{"formula": "CuAu-ordered Ga2PAs", "sg": "P-4m2", "xc": "DFT-PBEsol", "volumetric mass density [g/cc]": 4.773, "mean NN distance [Å]": 2.388, "lattice parameter along the a axis [Å]": 3.923, "lattice constant c [Å]": 5.546, "average distance from the Ga site to its 4 nearest neighbors [Å]": 2.402}
{"formula": "NaLi2As", "sg": "Fm-3m", "xc": "DFT-PBEsol", "volumetric mass density [g/cc]": 2.857, "mean NN distance [Å]": 2.764, "lattice parameter along the a axis [Å]": 6.382, "average distance from the As site to its 8 nearest neighbors [Å]": 2.764}
{"formula": "Ta3AlC", "sg": "Pm-3m", "xc": "DFT-PBEsol", "volumetric mass density [g/cc]": 12.56, "mean NN distance [Å]": 2.303, "lattice parameter along the a axis [Å]": 4.253, "average distance from the Ta site to its 2 nearest neighbors [Å]": 2.127}
{"formula": "vacancy-ordered double perovskite Rb2TiCl6", "sg": "Fm-3m", "xc": "DFT (r2SCAN)", "volumetric mass density [g/cc]": 2.884, "mean NN distance [Å]": 2.614, "lattice parameter along the a axis [Å]": 9.979, "average distance from the Ti site to its 6 nearest neighbors [Å]": 2.352, "experimental value": "density 2.92 g/cm³ (298 K), a = 9.94 Å (K2PtCl6 type (J1_1))"}
{"formula": "HfTiC2", "sg": "P4/nmm", "xc": "DFT-PBEsol", "volumetric mass density [g/cc]": 9.327, "mean NN distance [Å]": 2.158, "lattice parameter along the a axis [Å]": 3.167, "lattice constant c [Å]": 8.891, "average distance from the Ti site to its 6 nearest neighbors [Å]": 2.210}
{"formula": "AlB2-type scandium diboride", "sg": "P6/mmm", "xc": "DFT-PBEsol", "volumetric mass density [g/cc]": 3.750, "mean NN distance [Å]": 2.039, "lattice parameter along the a axis [Å]": 3.126, "lattice constant c [Å]": 3.484, "average distance from the Sc site to its 12 nearest neighbors [Å]": 2.508, "experimental value": "density 3.667 g/cm³ (X-ray density), a = 3.15, c = 3.52 Å (diffraction)"}
{"formula": "barium disilicide", "sg": "R-3m", "xc": "DFT-PBEsol", "volumetric mass density [g/cc]": 4.045, "mean NN distance [Å]": 2.759, "lattice parameter along the a axis [Å]": 3.944, "lattice constant c [Å]": 17.68, "average distance from the Ba site to its 8 nearest neighbors [Å]": 3.385, "experimental value": "BaSi2 (orthorhombic BaSi2 type, Pnma): density 3.68 g/cm³"}
{"formula": "TiNbAl2", "sg": "I-4m2", "xc": "DFT-PBEsol", "volumetric mass density [g/cc]": 4.996, "mean NN distance [Å]": 2.723, "lattice parameter along the a axis [Å]": 3.851, "lattice constant c [Å]": 8.731, "average distance from the Nb site to its 12 nearest neighbors [Å]": 2.848}
{"formula": "KInSe2", "sg": "I4/mcm", "xc": "DFT-PBEsol", "volumetric mass density [g/cc]": 4.663, "mean NN distance [Å]": 2.823, "lattice parameter along the a axis [Å]": 8.025, "lattice constant c [Å]": 6.898, "average distance from the K site to its 10 nearest neighbors [Å]": 3.434}
{"formula": "Nb4Al2CN", "sg": "P-3m1", "xc": "DFT-PBEsol", "volumetric mass density [g/cc]": 6.663, "mean NN distance [Å]": 2.333, "lattice parameter along the a axis [Å]": 3.053, "lattice constant c [Å]": 13.95, "average distance from the Nb site to its 3 nearest neighbors [Å]": 2.165}
{"formula": "hcp yttrium", "sg": "P63/mmc", "xc": "DFT-PBEsol", "volumetric mass density [g/cc]": 4.713, "mean NN distance [Å]": 3.478, "lattice parameter along the a axis [Å]": 3.602, "lattice constant c [Å]": 5.575, "average distance from the Y site to its 12 nearest neighbors [Å]": 3.540, "experimental value": "density 4.472 g/cm³ (hcp, 298 K), a = 3.648, c = 5.732 Å (α-Y, Mg type)"}
{"formula": "PbAl2C2", "sg": "P-3m1", "xc": "DFT (r2SCAN)", "volumetric mass density [g/cc]": 6.618, "mean NN distance [Å]": 2.213, "lattice parameter along the a axis [Å]": 3.455, "lattice constant c [Å]": 6.921, "average distance from the Pb site to its 12 nearest neighbors [Å]": 3.104}
{"formula": "antifluorite Na2S", "sg": "Fm-3m", "case": "+2% biaxial strain in the (001) plane", "xc": "DFT-PBEsol", "volumetric mass density [g/cc]": 1.838, "mean NN distance [Å]": 2.840, "shortest S–neighbor distance in the first coordination shell [Å]": 2.840, "largest S–ligand distance in the first coordination shell [Å]": 2.840, "out-of-plane strain normal to (001) [%]": -1.150, "experimental value": "unstrained Na2S (Fm-3m): density 1.86 g/cm³ (298 K)"}
{"formula": "LiLa3", "sg": "Pm-3m", "xc": "DFT-PBEsol", "volumetric mass density [g/cc]": 5.641, "mean NN distance [Å]": 3.533, "lattice parameter along the a axis [Å]": 4.996, "mean bond length at the La site for 12-fold coordination [Å]": 3.533, "mean bond length at the Li site for 12-fold coordination [Å]": 3.533}
{"formula": "zinc-blende aluminum arsenide", "case": "ε_[001] = -1.6%, uniaxial", "xc": "DFT-PBEsol", "volumetric mass density [g/cc]": 3.710, "mean NN distance [Å]": 2.456, "shortest As–neighbor distance in the first coordination shell [Å]": 2.456, "largest As–ligand distance in the first coordination shell [Å]": 2.456, "average transverse strain [%]": 0.549, "experimental value": "unstrained AlAs (zincblende, F-43m): density 3.76 g/cm³ (calculated from lattice parameter)"}
{"formula": "rock-salt CaS", "sg": "Fm-3m", "case": "+1.6% biaxial strain in the (001) plane", "xc": "DFT-PBEsol", "volumetric mass density [g/cc]": 2.612, "mean NN distance [Å]": 2.801, "shortest S–neighbor distance in the first coordination shell [Å]": 2.801, "largest S–ligand distance in the first coordination shell [Å]": 2.861, "out-of-plane strain normal to (001) [%]": -0.522, "experimental value": "unstrained CaS (oldhamite, Fm-3m): density 2.602 g/cm³ (X-ray)"}